Computed values

| compound | symmetry | case | experiment | method | atomic volume [Å^3/atom] |
|---|---|---|---|---|---|
| BaRu2Sb2 | I4/mmm | no spin | - | r2SCAN | 24.6 |
| AgCrS₂ | R3m | - | volume 17.93 Å³/atom (4 K, diffraction) | r2SCAN | 18.3 |
| LuY₂H₆ | P4/nmm | - | - | r2SCAN | 11.3 |
| Ca₅Ir₉Si₄ | R3̄m | - | - | r2SCAN | 16.9 |
| Li4Mn2Sb3 | Imm2 | - | - | r2SCAN | 22.6 |
| IrTeO₆ | R3̄ | - | - | r2SCAN | 11.3 |
| Hg3C2H2 | I213 | - | - | HSE06+D3 | 43.6 |
| TlGa₂F₉ | P321 | - | - | r2SCAN+rVV10 | 12.2 |
| CaNiO₃ | P6₃22 | - | - | r2SCAN | 12.2 |
| NiAs-type MgTe | P6₃/mmc | - | MgTe (P63mc): volume 33.00 Å³/atom (diffraction) | HSE06 | 27.4 |
| Cu2Cd3O4Cl2 | I4/mmm | - | - | r2SCAN | 13.9 |
| CsAu | P2₁3 | - | CsAu (Pm-3m): volume 38.60 Å³/atom (293 K, diffraction) | r2SCAN | 40.8 |
| YCo₃Ni₂ | P6/mmm | - | - | r2SCAN | 13.6 |
| KSc(SO₄)₂ | P3̄m1 | - | - | PBE0 | 15.6 |
| YThB4 | Immm | - | - | r2SCAN | 13.0 |
| Mo₃Te₃S | R3̄ | - | - | r2SCAN+D4 | 24.4 |
| LuMnSi2 | I41/amd | - | - | r2SCAN | 16.1 |
| Hf₄Nb₂O₁₃ | P1 | - | - | r2SCAN+rVV10 | 10.8 |
| TiVO4 | Cmmm | - | - | r2SCAN | 10.1 |
| YNi₇Al₄ | P4/mmm | - | - | r2SCAN | 12.6 |
| rocksalt RbI | Fm3̄m | - | volume 49.21 Å³/atom (diffraction) | HSE06 | 51.7 |
| LuOBr | P4/nmm | - | volume 19.73 Å³/atom (293 K, diffraction) | r2SCAN+D4 | 19.8 |
| cristobalite-type GeO₂ | P4₁2₁2 | - | GeO2 (P42/mnm): volume 9.20 Å³/atom (diffraction) | r2SCAN | 14.7 |
| KAuO2 | Pmmm | - | volume 15.75 Å³/atom (diffraction) | HSE06 | 16.3 |